Calculated properties

crystal; space group; system; functional; remark; result; experiment
In2AlPSb2; P3m1; -; MACE-MPA-0 (machine-learned potential); -; compression modulus 49 GPa; -
KLaFeBiO6; F-43m; -; PW91; -; maximum atom-resolved spin moment 2.382 μB; -
SrPbAsBr; Pmm2; -; PBEsol+D3(BJ); -; calculated band gap Eg 0.25 eV; -
SrCd2Sb2; P-3m1; -; DFT-LDA; -; DOS within ~0.2 eV of EF 0.035 states/eV per atom; -
WO3; P-421m; (001)-plane biaxial strain: +2.4%, cell clamped out of plane; BLYP; doubtful; electron effective mass m* 0.46 m_e; unstrained WO3 (P21/c): electron mass 0.9 m_e (298 K, approximate value)
Ta2O5; Cm; +2.25% [001]/[010] shear strain; DFT-LDA; -; "directionally averaged hole effective mass (harmonic mean) 2.237 m_e; strain energy 1.312 meV/atom; stress in shear 1.496 GPa"; -
Al3AsBi2; P3m1; -; GGA-PBEsol; -; "GH 25.19 GPa; Hill-averaged Young's modulus 64.66 GPa; elastic stiffness c11 86.31 GPa; elastic stiffness c12 34.46 GPa; elastic stiffness c13 26.96 GPa; elastic stiffness c33 98.44 GPa"; -
CaMg2Sb2; P-3m1; +1.2% biaxial strain parallel to (10-10); DFT-LDA; -; "strain energy 2.139 meV/atom; average in-plane stress (tensile positive) 1.038 GPa"; -
CuI2; -; 2D sheet; GGA-PBEsol; -; DOS within ~0.2 eV of EF 0.762 states/eV per atom; -
B2NP; P-6m2; -; rev-vdW-DF2; -; "elastic stiffness c44 8.87 GPa; Hill-averaged Poisson ratio 0.293"; -
TiHfN2; P-6m2; -; r²SCAN; -; "DOS within ~0.2 eV of EF 0.482 states/eV per atom; Fermi-surface average of vF 5.117 10⁵ m/s"; -
B2 TiRu; Pm-3m; uniaxial strain ε = +2% along [001]; GGA-PBEsol; -; "ρ_calc 8.670 g/cm³; mean nearest-neighbour distance 2.646 Å; d_min(Ru–first shell) 2.646 Å; distance from Ru to its farthest first-shell neighbor 2.646 Å; mean transverse strain ε_trans -0.483 %"; -
KYF4; R-3m; +1.5% shear strain between [0001] and [1-100]; SevenNet-0 (machine-learned potential); without LO-TO splitting; highest Γ-point phonon frequency 427 cm-1; -
C3Sn; P-4m2; -; PET-MAD-S 1.6 (machine-learned potential); -; ΔHf 1.44 eV/atom; -
Mg3Zn5Te8; Pm; -; r²SCAN; -; ΔHf -0.74 eV/atom; -
SnZnSe2; P4mm; at 2 GPa; PBE+D3(BJ); -; DOS within ~0.4 eV of EF 0.273 states/eV per atom; -
W2S3Se; P-3m1; ordered P-3m1 structure with 20% unlike-atom pairs; r2SCAN+D3(BJ); -; volume 18.6 Å^3/atom; -
HfFe6Al6; Immm; -; GGA-PBE; -; volume 13.6 Å^3/atom; -
CaSrO4; I422; lattice parameters set to BaSrO4 values; GGA-PBEsol; -; calculated smallest direct gap 2.653 eV; -
Sr2FePtO6; P4/mmm; -; DFT-LDA; -; "DOS within ~0.2 eV of EF 0.521 states/eV per atom; electron spin polarization in an energy window around EF -16.21 %; maximum atom-resolved spin moment 2.844 μB"; -
CdZn3O4; P3m1; -; GGA-PBEsol; -; volume 12.8 Å^3/atom; -
ZrWC2; P4/mmm; -; r²SCAN; -; "D(EF) 0.350 states/eV per atom; Fermi-surface average of vF 7.720 10⁵ m/s"; -
rock-salt LiBr; Fm-3m; +3.6% [001]/[110] shear strain; HSE06@PBE; -; calculated smallest direct gap 5.896 eV; unstrained LiBr (Fm-3m): band gap 7.6 eV
ZrTiSi2; Pmmn; at 12 GPa; PET-OMat-S (machine-learned potential); -; volume 15.3 Å^3/atom; -